Simulation summary

At the DFT-PBE level, B2 NiAl (Pm-3m) (+4.5% shear strain between [110] and [001]) shows an average DOS within approximately ±0.2 eV of the Fermi level of 0.414 states/eV per atom, an average Fermi velocity of 7.259 10⁵ m/s, an energy relative to the unstrained structure of 9.247 meV per atom and a τ_shear of 5.525 GPa.

At the PET-OMat-S (machine-learned potential) level, Ni2FeMnP2 (Pmn2_1) shows a bulk modulus of 181 GPa.

According to PBEsol+SOC, ScP2S4I (P4/mmm) has an average DOS within approximately ±0.2 eV of the Fermi level of 0.291 states/eV per atom.

According to r2SCAN+rVV10, LuLaMgSe4 (I4mm) has a directional harmonic mean hole mass ⟨1/mh*⟩⁻¹ of 0.621 mₑ.

According to DFT-PBE, Al3VN (Pm-3m) has a spin polarization around the Fermi energy of -88.24 % and a max. atomic spin moment ms of 0.858 Bohr magnetons.

According to rev-vdW-DF2, InAgSTe (I2_12_12_1) (remark: doubtful: the gap is so narrow that the bands may be crossed or inverted) has a computed minimum vertical band gap of 0.144 eV.

At the PBE+D3(BJ) level, WTaS4 (P-6m2) shows a volume of 18.1 Å³ per atom.

At the MACE-MPA-0 (machine-learned potential) level, TaVCSi (R3m) shows an elastic tensor component C44 of 27.84 GPa, an isotropic Poisson ratio (VRH) of 0.377, a longitudinal sound velocity vl (polycrystalline) of 5.246 km s⁻¹, a shear sound speed (polycrystalline) of 2.330 km s⁻¹ and a Debye temperature (elastic) of 332.8 K.

According to DFT-PBEsol, MnCrP2 (Pnnm) has an average DOS within approximately ±0.2 eV of the Fermi level of 0.621 states/eV per atom, a spin polarization around the Fermi energy of 3.16 % and a max. atomic spin moment ms of 0.759 Bohr magnetons.

At the DFT-PBEsol level, ZrAl2SrO6 (P4/mmm) (at p = 3 GPa) shows an electron effective mass of 0.58 mₑ.

At the DFT-PBEsol level, Ga6VNb (C2/m) shows an average DOS within approximately ±0.2 eV of the Fermi level of 0.226 states/eV per atom.

At the DFT (LDA) level, boron monophosphide (Fmm2) shows an E − E(P63/mmc) of 10.27 meV per atom.

According to PBE+D3(BJ), MgAlSe2I (P2/m) has a Debye temperature (elastic) of 215.1 K.

At the DFT-PBE level, Mn7PrTmP4 (Pmn2_1) shows a formation energy from the elements of -0.66 eV per atom.

At the PBEsol+D3(BJ)-ATM level, GeSiC2 (P-6m2) (+1% axial strain in the [0001] direction) shows a volume of 14.0 Å³ per atom.

According to DFT-PBEsol, barium triselenide (P-42_1m) (biaxially strained by +0.75% in the (001) plane) has a volume of 27.2 Å³ per atom. Experimentally, unstrained BaSe3 (P-421m) has a volume of 28.15 Å³/atom (diffraction).

According to PBE+U, FeNaAs3O9 (P-6c2) has a formation energy from the elements of -1.71 eV per atom.

At the SCAN level, CdPbTe2 (P-6m2) (remark: doubtful: it includes the strain energy of another functional's geometry) shows a formation energy from the elements of -0.22 eV per atom.

According to DFT-PBE, Al2FeLa3O9 (P4/mmm) has an average DOS within approximately ±0.4 eV of the Fermi level of 0.189 states/eV per atom and a spin polarization around the Fermi energy of -59.28 %.

At the PBE+D3(BJ) level, Sb4As3I3 (C2/m) (-2% biaxial strain in the (001) plane) shows an average DOS within approximately ±0.2 eV of the Fermi level of 0.451 states/eV per atom, an energy relative to the unstrained structure of 3.689 meV per atom and a direction-averaged in-plane stress σip (positive for tension) of -0.923 GPa.

At the r2SCAN+D3(BJ) level, SnSiO4 (P-6m2) shows an electron effective mass of 0.58 mₑ.

At the PBE+U level, Sc2Mn3O8 (Cmce) shows a formation energy from the elements of -2.60 eV per atom.

At the DFT-PBE level, B2 MgY (Pm-3m) shows an average DOS within approximately ±0.2 eV of the Fermi level of 1.281 states/eV per atom, an average Fermi velocity of 3.075 10⁵ m/s, an arithmetic mean of the Voigt and Reuss shear moduli of 21.25 GPa, a Young's modulus (Voigt–Reuss–Hill average) of 54.50 GPa, an elastic tensor component C11 of 52.97 GPa and an elastic tensor component C12 of 36.20 GPa. As measured, it has a shear modulus of 26.8 GPa (Voigt average from measured stiffnesses), a C11 of 53.3 GPa and a C12 of 36.4 GPa.

According to DFT-PBEsol, triiron silicide (Fm-3m) has an average DOS within approximately ±0.2 eV of the Fermi level of 0.787 states/eV per atom, an average Fermi velocity of 2.466 10⁵ m/s, a spin polarization around the Fermi energy of -6.59 % and a max. atomic spin moment ms of 2.498 Bohr magnetons. Experimentally, it has an ordered moment of 2.15 μB (Cu2MnAl type, for Fe, Fe II site).